Tl2SnGeCl6 in Pm by PBE0@PBE -> calculated Eg 4.45 eV
CdAl2SnO6 in P-3m1, #164, +0.75% biaxial strain in the (0001) plane by r²SCAN+D3(BJ) -> calculated Eg 0.00 eV
Ag3AsS3 in C2/c, -3% uniaxial strain along [001], other dimensions held by HSE06@PBE -> calculated Eg 2.58 eV [observed: unstrained Ag3AsS3 (proustite, R3c): band gap 1.85 eV (powder, diffuse reflectance spectroscopy)]
Ta2O5 (tantala) in Pbam, #55 by PBE -> calculated Eg 3.00 eV [observed: Ta2O5 (phase not stated): band gap 4.2 eV (300 K)]